Computed values

HgF in I4/mmm
functional: optPBE-vdW
volume: 20 Å³ per atom
experiment: volume 18.25 Å³/atom (diffraction)

Al7P2N3Sb2 in #8
functional: OFR2
remark: doubtful: it includes the strain energy of another functional's geometry
energy of formation: -0.6 eV per atom

CsSiS3 in P-1
functional: SCAN+rVV10
calculated band gap: 2.6 eV

Ca3SiO in #74
functional: GAM
volume: 21 Å³ per atom
experiment: Ca3SiO (Pnma): volume 20.98 Å³/atom (diffraction)